[HSE] CsRbTlSb (cesium rubidium thallium antimonide) in #44, (100) slab, 4.6 Å film: electron affinity = 1.1 eV
[LAK] Sc2ZrAlSi in P4/mmm: density of states within about 0.4 eV of the Fermi level = 0.435 states/eV per atom
[DFT-LDA] Ni₂GaP (nickel gallium phosphide), thin (010)-oriented layer, about 8 Å thick (on the ordered crystal's own axes), with Sb for the outermost P: density of states within about 0.2 eV of the Fermi level = 0.451 states/eV per atom
[MACE-MPA-0 (machine-learned potential)] Al4PAs2Sb in I-42m: bulk modulus = 77 GPa
[r²SCAN] Zr4C2PSe in P-6m2: computed band gap = 0.0 eV
[MACE-MPA-0 (machine-learned potential)] Tl₂Sn₂S₃ (thallium tin sulfide) in #15, neutral Sn on the Tl site, 28-atom cell, from the pure elements: formation energy = 0.1 eV
[BEEF-vdW] Sb₂Se₂Te in #166, Ni substitutional on Sb, 1 in 26 (remark: doubtful): substitution energy = 0.9 eV
[rev-vdW-DF2] HfSeHBr in #160, 2D form, 3 layers (remark: doubtful): electron affinity = 6.3 eV
[r²SCAN+SOC] TaW₇ intermetallic in #115, neutral H interstitial, 32-atom cell: density of states within about 0.4 eV of the Fermi level = 0.399 states/eV per atom
[HISS] ZrCuGa in P-6m2: density of states within about 0.2 eV of the Fermi level = 0.186 states/eV per atom
[PBEsol+DMFT] La₂VPt₃Si₄ (lanthanum vanadium platinum silicide) in #115: largest lasting moment of a d shell in the paramagnet = 1.569 μB, largest instantaneous moment of a d shell = 2.419 μB
[GGA-PBEsol] CsAcSSe (112̄0) surface in #160, 6.7 Å film: computed band gap = 2.0 eV
[HSE06+D3(BJ)] SiS2 in C2/c: volume = 23 Å³ per atom [experimental value: SiS2 (I-42d): volume = 21.34 Å³/atom (diffraction)]
[MVS] YZnGe (yttrium zinc germanide) in #194: density of states within about 0.4 eV of the Fermi level = 0.183 states/eV per atom
[HSE] Y2PdGa in Fm-3m, neutral Pd-on-Y antisite, 32-atom cell, from the pure elements (remark: doubtful: it includes the strain energy of another functional's geometry): formation energy = 0.8 eV
[HSE] Au₂InSn intermetallic in #160, (112̄0) slab, 7.9 Å film: density of states within about 0.2 eV of the Fermi level = 0.311 states/eV per atom